DFT results

ZnHoCsTe3 (Cmcm)
functional: vdW-DF2
cell volume per atom: 39 A^3/atom
experimental value: volume = 35.31 Å³/atom (153 K, diffraction)

OsTe2 (Pa-3)
functional: DFT-r2SCAN
cell volume per atom: 23 A^3/atom
experimental value: volume = 21.81 Å³/atom (diffraction)

L12 SnPd3 (Pm-3m)
functional: MS2
cell volume per atom: 16 A^3/atom
experimental value: volume = 15.71 Å³/atom (diffraction)

Zr2SnC MAX phase (P63/mmc)
functional: r²SCANh
cell volume per atom: 18 A^3/atom

Al (Fm-3m)
functional: r²SCAN0
cell volume per atom: 16 A^3/atom
experimental value: volume = 16.41 Å³/atom (diffraction)

hexagonal Laves phase Os2Y
functional: HSE06+D3
cell volume per atom: 17 A^3/atom

bismuthinite (Bi2S3)
functional: PBE0
cell volume per atom: 26 A^3/atom
experimental value: volume = 25.11 Å³/atom (diffraction)

L12 Cu3Au (Pm-3m)
functional: HSEsol
cell volume per atom: 13 A^3/atom
experimental value: volume = 13.08 Å³/atom (diffraction)

Cs2Cd3Te4 (Ibam)
functional: r²SCAN+D3
cell volume per atom: 38 A^3/atom
experimental value: volume = 37.08 Å³/atom (diffraction)

CsH2PO4 (P21/m)
functional: optB88-vdW
cell volume per atom: 14 A^3/atom
experimental value: volume = 14.67 Å³/atom (diffraction)

Dy2S3 (Pnma)
functional: revPBE+D3
cell volume per atom: 21 A^3/atom
experimental value: volume = 21.38 Å³/atom (diffraction)

SnCsI3 (Pnma)
functional: PBE0
remark: it relaxed far from the starting structure
cell volume per atom: 48 A^3/atom
experimental value: volume = 43.59 Å³/atom (300 K, diffraction)